Formula, Symmetry, System, Theory, Remark, Result, measured
MgZrCSe, "P3m1, no. 156", -, PET-OMAD-S+D3(BJ) (machine-learned potential), -, elastic constant C44 10.07 GPa; Poisson's ratio (Hill average) 0.373; longitudinal speed of sound in a polycrystal 4.053 km/s; transverse speed of sound in a polycrystal 1.824 km/s; elastic Debye temperature 223.2 K, -
Cu2CdSnO4, "P-3m1, no. 164", -0.75% biaxial strain in the (0001) plane, PW91, -, density of states within about 0.2 eV of the Fermi level 0.561 states/eV per atom; largest spin moment on one atom 0.000 μB, -
theta-tantalum nitride, -, "+2.4% uniaxial strain along [1-100], other dimensions held", vdW-DF, -, "density of states within about 0.2 eV of the Fermi level 0.029 states/eV per atom; energy relative to the unstrained cell 11.59 meV/atom; uniaxial stress, positive in tension 13.49 GPa", -
SiO2, I4/mmm, at 6 GPa, DFT-PBEsol, -, lattice constant a 8.813 Å; lattice constant c 5.223 Å; density 1.968 g/cm³; mean distance to the nearest neighbour 1.590 Å; shortest distance from O to its first shell of neighbours 1.587 Å; longest distance from O to its first shell of neighbours 1.596 Å, SiO2 (hexagonal quartz-like) at ambient pressure: density 2.65 g/cm³
LuBiAl2O6, R3, -1.2% biaxial strain in the (0001) plane, mBJ, -, hole mass (harmonic mean over directions) 1.721 m_e, -
Al2PAs, R3m, -3% biaxial strain in the (0001) plane, DFT-PBE, -, electron effective mass 0.32 m_e, -
Cd5S4Se, "Imm2, no. 44", +1.2% uniaxial strain along [001], DFT-PBE, -, calculated smallest direct gap 1.085 eV, -
NiCo2S4, Fd-3m, -, SCAN, -, density of states within about 0.4 eV of the Fermi level 0.483 states/eV per atom, -
hafnium pentatelluride, "Cmcm, no. 63", "+2% biaxial strain in the (010) plane, other dimensions held", PBE+D3(BJ), -, mean distance to the nearest neighbour 2.894 Å; shortest distance from Te to its first shell of neighbours 2.779 Å; longest distance from Te to its first shell of neighbours 3.571 Å, -
rock-salt calcium selenide, "Fm-3m, no. 225", -1.2% uniaxial strain along [111], PET-MAD-S 1.6 (machine-learned potential), -, volume 26.1 Å³/atom, -
AlB2-type yttrium diboride, -, +1.6% biaxial strain in the (0001) plane, DFT-PBEsol, -, lowest optical phonon at the zone centre (negative if imaginary) 354.7 cm⁻¹, -
monoclinic sodium hydroxide, "P2_1/m, no. 11", +1% biaxial strain in the (001) plane, DFT-HSE06, -, calculated smallest direct gap 4.813 eV, -
Sn3GeO8, "Immm, no. 71", "+1.5% uniaxial strain along [010], other dimensions held", DFT-PBE, -, "energy relative to the unstrained cell 2.635 meV/atom; uniaxial stress, positive in tension 4.923 GPa", -
Na3Cl2F, "I4/mmm, no. 139", -, HSE06@PBE, -, calculated band gap 6.36 eV, -
AgO4I, I-42m, -2% biaxial strain in the (001) plane, PBE+D3(BJ), -, "energy relative to the unstrained cell 3.231 meV/atom; mean in-plane stress, positive in tension -1.483 GPa", -
PbBi2TiO6, "R3, no. 146", -1% biaxial strain in the (0001) plane, DFT (LDA), -, hole mass (harmonic mean over directions) 1.067 m_e, -
NbPtSi2, "Pmmm, no. 47", -, DFT-PBEsol, -, formation energy -0.55 eV/atom, -
HfO2, Pca21, +3% biaxial strain in the (001) plane, DFT-HSE06, -, calculated band gap 6.06 eV, unstrained HfO2 (phase not stated): band gap 5.6 eV
rorisite (CaFCl), "P4/nmm, no. 129", -, DFT-PBE, -, calculated band gap 5.67 eV, -
GeBi2Sb2Se7, "P3m1, no. 156", +1% biaxial strain in the (0001) plane, HSE06@PBE, "doubtful: the step to a band edge, which was taken from another method's bands, may not hold here", calculated smallest direct gap 0.281 eV, -
Cu5Ge2, "R-3m, no. 166", -, DFT-r2SCAN, doubtful: it includes the strain energy of another functional's geometry, formation energy 0.08 eV/atom, -
GeTe, P63mc, -, optB88-vdW, -, calculated band gap 0.53 eV, GeTe (R3m): optical gap 0.5 eV
tungsten dioxide, -, freestanding sheet, DFT-PBE, -, ionization potential 6.34 eV, -
Ba2ZrSnO6, "P4/mmm, no. 123", "+3.6% biaxial strain in the (110) plane, other dimensions held", HSE06@PBE, -, calculated smallest direct gap 4.589 eV, "unstrained BaZr0.5Sn0.5O3 (alloy, Pm-3m): band gap 4.2 eV (UV-vis diffuse reflectance at room temperature)"